Computed values

ScGa2N3 [Imm2] / HSE06+BSE / refractive index at 589 nm with excitons: 2.523
tetragonal V₂S [No. 129] / HSE06+D3(BJ) / volume: 12.6 Å³ per atom
cubic ScZrRuCu [No. 216], at the lattice parameters of ScZrRuIr / r²SCAN (remark: doubtful) / mean Fermi velocity: 4.609 10⁵ m/s
orthorhombic NbGa [No. 63] / PET-OMAD-S (machine-learned potential) (remark: without LO-TO splitting) / highest zone-center phonon frequency: 295 cm⁻¹
monoclinic RbSbO₂ [No. 15] / PET-OMat-S (machine-learned potential) / volume: 22.6 Å³ per atom
orthorhombic Mo₃Cr [No. 71] / r²SCAN / density of states within about 0.2 eV of the Fermi level: 0.613 states/eV per atom / mean Fermi velocity: 6.373 10⁵ m/s
Cu2Si [P-62m] / LDA / volume: 11.7 Å³ per atom
trigonal Sc₂GaN₃ [No. 156], at the lattice parameters of In₂GaN₃ / GGA-PBEsol / lowest optical phonon at the zone centre (negative if imaginary): 98.26 cm⁻¹
cubic MoCo₃ [No. 221] / WC / net magnetic moment: 0.08 μB per atom
rhombohedral In₂GaAl₂Sb₅ [No. 160], P = 2 GPa / HSE12 / calculated smallest direct gap: 0.943 eV
monoclinic Cd₃HgSn₄S₄ [No. 8], +1% uniaxial deformation along [001] / GGA-PBEsol / longest distance from Cd to its first shell of neighbours: 3.465 Å / mean transverse strain: -0.346 %
monoclinic Cu₂Ga₂STe₃ [No. 5], +5.4% shear, axes [100] and [010] / r²SCAN+SOC / energy relative to the unstrained cell: 9.492 meV/atom / shear stress: 2.257 GPa
t-zirconium dioxide / GGA-PBEsol (remark: without LO-TO splitting) / highest zone-center phonon frequency: 640 cm⁻¹ [experimental value: highest zone-centre phonon = 648 cm⁻¹ (tetragonal, powder, Raman spectroscopy)]
trigonal ordered Ge₀.₂₅Si₀.₇₅ [No. 164] / SG4 / calculated band gap: 0.20 eV
trigonal RbPbTlBr₆ [No. 149], under biaxial strain of +1.5% in the (11-20) plane, other dimensions fixed / r²SCAN (remark: without LO-TO splitting) / highest zone-center phonon frequency: 142 cm⁻¹
cubic VRuIrGa [No. 216] / LDA / bulk modulus: 279 GPa
Tl2CuAgS2 [P-4m2] / vdW-DF-C09 / volume: 21.7 Å³ per atom
YCo4Ga [F-43m], -1% uniaxial strain along [001] / r²SCAN / volume: 14.0 Å³ per atom
monoclinic K₂SnCd₂Te₄ [No. 12] / EV93 (remark: doubtful) / hole mass (harmonic mean over directions): 0.677 m_e
rhombohedral RbLaSe₂ [No. 166] / vdW-DF / volume: 36.2 Å³ per atom [experimental value: volume = 33.60 Å³/atom (153 K, diffraction)]
tetragonal Pb₅C₃Ge₂ [No. 119] / r²SCAN / formation energy: 1.02 eV per atom
CdIn2Te4 [I4/m] / GGA-PBEsol / formation energy: -0.23 eV per atom
tetragonal sodium zinc arsenate (NaZnAsO₄) [No. 82] / r²SCAN (remark: doubtful: two programs disagree under PBEsol) / lattice thermal conductivity along the c axis at 300 K: 2.510 W/(m K)
Hf3Nb5Ru4 [I4/mmm] / v2-sregTM / calculated band gap: 0.00 eV
orthorhombic TiNbCN [No. 51] / PET-OMat-S (machine-learned potential) / bulk modulus: 260 GPa
orthorhombic CuSi [No. 71] / AM05 / volume: 13.7 Å³ per atom
orthorhombic yttrium orthoaluminate (YAlO₃) [No. 62], +1.2% uniaxial deformation along [100] / HSE06+BSE / refractive index at 589 nm with excitons: 2.031 [experimental value: unstrained YAlO3 (Pnma): refractive index = 1.95 (298 K, Ce-activated)]
Mn3Co4Ge [I4/mmm], +1.6% biaxial strain in the (100) plane, other dimensions held / GGA-PBEsol / density of states within about 0.2 eV of the Fermi level: 0.603 states/eV per atom / spin polarisation near the Fermi level: 97.94 % / largest spin moment on one atom: 2.943 μB / energy relative to the unstrained cell: 9.246 meV/atom / mean in-plane stress, positive in tension: 7.856 GPa
Ca3NAs [P63/mmc] / r²SCAN / lowest optical phonon at the zone centre (negative if imaginary): 24.18 cm⁻¹
tetragonal Mg₂TiCu [No. 139] / GGA-PBEsol / density of states within about 0.2 eV of the Fermi level: 0.598 states/eV per atom / shear modulus (Hill average): 43.31 GPa / Young's modulus (Hill average): 108.0 GPa / elastic constant C11: 115.9 GPa / elastic constant C12: 48.71 GPa / elastic constant C13: 54.45 GPa
tetragonal La₂NiP₂ [No. 139], (100) plane strained biaxially by +1.5% / r²SCAN (remark: without LO-TO splitting) / highest zone-center phonon frequency: 396 cm⁻¹
SnCSi6 [Pmm2] / GGA-PBEsol / bulk modulus: 91 GPa